Calculations on CaB3O3(OH)5·4H2O (P21/c) with PBE0 yield a volume of 8.6 Å³ per atom. Calculations on CsBi4Te6 (C2/m) with LDA yield a volume of 34.9 Å³ per atom. Experiment gives CsBi4Te6 (C2/m) a volume of 36.49 Å³/atom (293 K, diffraction). Calculations on θ-CuAl2 with revPBE+D3 yield a volume of 13.9 Å³ per atom. When CuAl2 (I4/mcm) is measured, the volume is 14.96 Å³/atom (diffraction). With PBEsol, at 300 K with vibrations, on the crystal relaxed again in that, we obtain for rutile MgF2 (P42/mnm, tetragonal) a volume of 11.2 Å³ per atom. Measurements on MgF2 (P42/mnm) find a volume of 10.87 Å³/atom (diffraction).